Calculated properties

alpha-C2SH (Ca$_{2}$SiO$_{3}$(OH)$_{2}$) was studied in r²SCAN, where its mean Bader basin volume (Ca) equals 12.1 Å³, its mean Bader basin volume (H) equals 2.0 Å³, its mean Bader basin volume (Si) equals 2.9 Å³ and its mean Bader basin volume (O) equals 16.8 Å³. Cu1 Rb1 S3 Zr1 (space group #63) was studied in r²SCAN, where its electron mass (along a) equals 0.33 m_e, its electron mass (along c) equals 8.3 m_e and its electron mass (along b) equals 12 m_e. Within r²SCAN, Rh1 Y1 Zr1 (space group #59) is found to have a colour CIELAB (L*) of 76, a colour CIELAB (a*) of 6, a colour CIELAB (b*) of 1 and a colour CIELAB (C*) of 6. CrFeRh4Ga2 (space group P4/mmm) was studied in r²SCAN, where its log moment slope with log volume equals 0.26 and its hydrostatic bulk modulus equals 215 GPa. Al3 Hf2 Nb2 (space group #191) was studied in r²SCAN, where its formation energy equals -0.5 eV per atom. Within r²SCAN, Co1 Ge1 Ti4 (space group #124) is found to have a wavelength (dip in reflectance) of 490 nm and a reflectance (dip in reflectance) of 49 %. Within r²SCAN, Cu2 S7 U3 (space group #173) is found to have a nearest neighbours (Cu–S) of 2.20 Å and a nearest neighbours (U–S) of 2.65 Å. Within HSE06, Cl8 Cs1 Cu1 Fe2 (space group #12) is found to have a calculated band gap of 1.6 eV. Within r²SCAN+U shifted to the HSE06 gap, Ni1 O4 V1 (space group #8) is found to have a refractive index at long wavelengths of 3.03, an electronic permittivity of 9.20, a refractive index at 589 nm of 3.57, a birefringence at long wavelengths of 0.630, a birefringence at 589 nm of 0.527 and an onset of direct absorption at 1 per μm of 1.60 eV. MnSb3 (space group Im-3) was studied in r²SCAN+rVV10, where its sizes of spin moments (with spin-orbit coupling, Mn) equals 3.69 μB. Within r²SCAN, Ga5 Rh3 Y2 (space group #72) is found to have a permittivity at 633 nm (ε1) of -0.09 and a permittivity at 633 nm (ε2) of 18. Np1 O8 P2 Sr1 (space group #64) was studied in r²SCAN, where its mean electron effective mass equals 14.00 electron masses. Within r²SCAN, As1 Ba1 Li2 P1 Sr1 (space group #156) is found to have a mean Bader charge (Li) of 0.85 e, a mean Bader charge (Ba) of 1.29 e, a mean Bader charge (Sr) of 1.40 e, a mean Bader charge (As) of -2.19 e and a mean Bader charge (P) of -2.21 e. Within r²SCAN+rVV10, C$_{10}$H$_{10}$CdCl$_{2}$N$_{2}$S$_{2}$ (space group #43) is found to have a calculated least direct gap of 2.92 eV. In experiments on ZrSb2 (Pnnm), the volume is 24.13 Å³/atom (diffraction). Within r²SCAN, α-zirconium diantimonide is found to have a volume of 25 Å³ per atom. Sc5 Se4 Zn1 (space group #87) was studied in r²SCAN, where its bulk modulus equals 81 GPa.